Simulation summary

Crystal, Symmetry, observed, Method, Remark, Bulk over shear modulus, Longitudinal sound speed [km/s], Transverse sound speed [km/s], Mean sound speed [km/s], Debye temperature [K], Minimum lattice thermal conductivity [W/(m K)]
Mg2TiNbN4, P2/m, -, r²SCAN, "metallic, and in good metals electrons carry most of the heat", 1.36, 9.33, 5.69, 6.28, 864, 2.5
C15 RbBi2, -, "Debye temperature 127 K (single crystal, calorimetric, low-temperature specific heat)", r2SCAN+rVV10, "metallic, and in good metals electrons carry most of the heat", 3.11, 2.51, 1.19, 1.34, 120, 0.25
CaMoSbO6, C2/c, -, r2SCAN+U, -, 2.30, 5.79, 3.04, 3.40, 427, 1.2
ScRh3Zn2, P-3m1, -, r²SCAN, "metallic, and in good metals electrons carry most of the heat", 2.47, 5.38, 2.76, 3.09, 380, 1.0